DFT results

In the lab, MgSnN2 (alloy, Fm-3m) shows a band gap of 2.3 eV. HSE06 predicts that MgSnN$_{2}$ [Fd$\bar{3}$m, No. 227] has a calculated bandgap energy of 3.19 eV.

HSE06 predicts that Ga7BN8 [Pmm2] (no spin) has a calculated bandgap energy of 3.24 eV.

HSE06 predicts that Cs$_{2}$WO(O$_{2}$)F$_{4}$ [Cc, No. 9] has a calculated bandgap energy of 4.94 eV.

r2SCAN predicts that Pd$_{2}$Sc$_{2}$O$_{7}$ [Fd$\bar{3}$m, No. 227] has a calculated bandgap energy of 1.73 eV.

HSE06 predicts that NaBaZrTaO$_{6}$ [P4/nmm, No. 129] has a calculated bandgap energy of 4.32 eV.

r2SCAN predicts that SrCu2GeSe4 [P3121] has a calculated bandgap energy of 0.83 eV.

HSE06 gives Cs$_{2}$PtSe$_{2}$ [Immm, No. 71] a calculated bandgap energy of 2.03 eV.

r2SCAN+rVV10 predicts that Pb$_{35}$Bi$_{2}$Ti$_{11}$O$_{72}$ [Pm, No. 6] has a calculated bandgap energy of 0.48 eV.

HSE06 with spin-orbit coupling predicts that Bi$_{2}$PtO$_{4}$ [P4/ncc, No. 130] has a calculated bandgap energy of 0.23 eV.

HSE06 gives ErAlO3 [Pnma] (remark: 4f levels left out) a calculated bandgap energy of 7.76 eV.

HSE06 predicts that CuCd2GaS4 [Cm] has a calculated bandgap energy of 1.27 eV.

When InAs0.6P0.4 (alloy, F-43m) is measured, the band gap is 0.79 eV (film, 77 K, photoluminescence). evGW0 gives ordered InAs$_{0.6}$P$_{0.4}$ [C2, No. 5] a calculated bandgap energy of 0.73 eV.